Calculated properties

1. BaLaBi$_{2}$Sb$_{2}$ (Cm): PET-OMAD-S (machine-learned potential) bulk modulus 38 GPa
2. stannite-type copper zinc germanium sulfide, on the lattice of Cu2ZnSnS4: PET-MAD-S 1.6 (machine-learned potential) bulk modulus 57 GPa
3. SnGeSi$_{2}$O$_{8}$ (Pmmm): MACE-MPA-0 (machine-learned potential) bulk modulus 221 GPa
4. Mg$_{4}$TeSe$_{3}$ (R3m): PBE bulk modulus 41 GPa
5. PbRuO$_{3}$ (Pm$\bar{3}$m), on the lattice of BaRuO3: r2SCAN bulk modulus 151 GPa; vs experiment: unstrained PbRuO3 (orthorhombic perovskite Pbnm, Pnma): bulk modulus 189.8 GPa (powder, 300 K, synchrotron XRD in diamond anvil cell)
6. CdZn4SSe4 (R3m): PBE bulk modulus 56 GPa
7. Al$_{2}$AsSb (P$\bar{4}$m2): PBE bulk modulus 56 GPa
8. GeSnSe$_{4}$ (P$\bar{3}$m1): PBE+D3(BJ) bulk modulus 37 GPa
9. YAlN$_{2}$ (C2/m): PBE bulk modulus 121 GPa
10. Mg$_{2}$SSe (P3m1): PET-MAD-S 1.6 (machine-learned potential) bulk modulus 52 GPa
11. Hf$_{2}$S$_{3}$Se (Imm2): MACE-MPA-0 (machine-learned potential) bulk modulus 37 GPa
12. MgZn4S5 (I-4m2): LDA bulk modulus 80 GPa